Computed values

We ran TASK on LaBi₂O₄Cl (P4/mmm) and found that its harmonic mean of the directional hole effective masses is 1.134 m_e and its median optical transition energy is 7.919 eV.

We ran DFT (PBEsol) on Ba₂Mn₂Rh₂As₃P (C2) (at 1.5 gigapascals) and found that its volume is 19.6 Å³ per atom.

We ran r2SCAN+D3(BJ) on TiMo₂TaS₈ (P6̄m2) (under uniaxial strain of -0.8% in the [11̄00] direction) and found that its volume is 18.5 Å³ per atom.

We ran PET-MAD-S 1.6 (machine-learned potential) on NaLa2TlSe3S (P1) and found that its volume is 30.0 Å³ per atom.

When BaAl₄S₇ (C2/c) is calculated with MACE-MPA-0 (machine-learned potential), the polycrystalline shear modulus in the Voigt-Reuss-Hill approximation is 18.47 GPa, the Young's modulus (Voigt–Reuss–Hill average) is 47.73 GPa, the Poisson's ratio (Voigt–Reuss–Hill average) is 0.292, the longitudinal wave speed c_L in a polycrystal is 4.969 km s⁻¹, the transverse acoustic velocity v_T in polycrystalline form is 2.694 km s⁻¹ and the elastic Debye temperature θ_D is 303.9 K.

When SbInF₆ (R3̄) is calculated with GAM (remark: doubtful: it relaxed to a cell whose proportions differ from the given one's by over 8%), the volume is 18.0 Å³ per atom.

When Hf₂O (P3̄m1) is calculated with PET-OMAD-S (machine-learned potential), the bulk modulus B_0 is 166 GPa.

We ran DFT (r2SCAN) on Sn₂Sb₂Te₃S₂ (Cm) (under biaxial strain of -1.5% in the (100) plane) and found that its unit-cell parameter a is 13.67 Å, its unit-cell edge length b is 5.923 Å, its c is 9.502 Å, its mass per unit volume is 5.534 g/cm3 and its avg. NN distance r_NN is 2.756 Å.

When InGa₅P₆ (Pmm2) (under +1.5% shear between [100] and [010]) is calculated with HSE06@PBE, the calculated lowest direct band-gap energy E_dir is 2.189 eV.

When WPt₅ (P4/mmm) (at 8 gigapascals) is calculated with rSCAN, the DOS within ~0.2 eV of E_F is 1.111 states/eV per atom.

When C₃₄H₄₄ (P1̄) is calculated with PET-OMAD-S+D3(BJ) (machine-learned potential) (remark: doubtful: the cell isn't fully relaxed), the volume is 7.9 Å³ per atom. In the lab, it shows a volume of 8.63 Å³/atom (223 K, diffraction).

We ran r2SCAN+D3(BJ) on WCl₃Br (C2/m) (at 2 gigapascals) and found that its unit-cell parameter a is 11.60 Å, its unit-cell edge length b is 6.545 Å, its c is 7.870 Å, its mass per unit volume is 5.448 g/cm3, its avg. NN distance r_NN is 2.372 Å and its shortest Br–neighbor distance in the first coordination shell is 2.634 Å.